First-principles data

Task: estimate the HSE result for TiAu$_8$ in I4/mmm.
Answer: density of states N(E) averaged over approximately E$_F$ ± 0.4 eV 0.493 states/eV per atom

Q: What does optB88-vdW give for a (010)-oriented surface of Sr$_2$CaIr in Pnma (film thickness 9.7 Å)?
A: The density of states N(E) averaged over approximately E$_F$ ± 0.2 eV is 0.369 states/eV per atom.

Task: estimate the HSE result for a (010)-oriented surface of ZrMoSi in Pnma (film thickness 5.2 Å) (remark: doubtful: it includes the strain energy of another functional's geometry).
Answer: γ$_{surf}$ 2.80 J/m²

Q: What does r2SCAN+SOC give for the point defect Al$_{\mathrm{Zn}}$ in Mg$_4$Au$_2$Zn in R$\bar{3}$m (1 in every 7 substituted) (remark: doubtful: it includes the strain energy of another functional's geometry)?
A: The ΔE$_{sub}$ is 0.22 eV.

Q: What does HSE give for high-pressure δ-vanadium pentoxide?
A: The calculated band gap is 2.54 eV.
As measured, V2O5 (orthorhombic Pmmn) has an optical gap of 2.11 eV (powder, 300 K, UV-vis diffuse reflectance).

Task: estimate the SevenNet-l3i5 (machine-learned potential) result for a neutral Ag-on-Cu antisite in Pt9AgCu2 in P4/mmm (48-atom cell, from the pure elements).
Answer: defect formation enthalpy ΔH$_f$ 0.61 eV

Q: What does r²SCAN give for the (11-20) surface of PtPd5 in P-6m2 (4.1 Å film)?
A: The density of states N(E) averaged over approximately E$_F$ ± 0.2 eV is 2.489 states/eV per atom.

Task: estimate the r2SCAN-L result for Sn$_3$Si$_3$CGe$_5$ in Cm.
Answer: density of states N(E) averaged over approximately E$_F$ ± 0.4 eV 0.044 states/eV per atom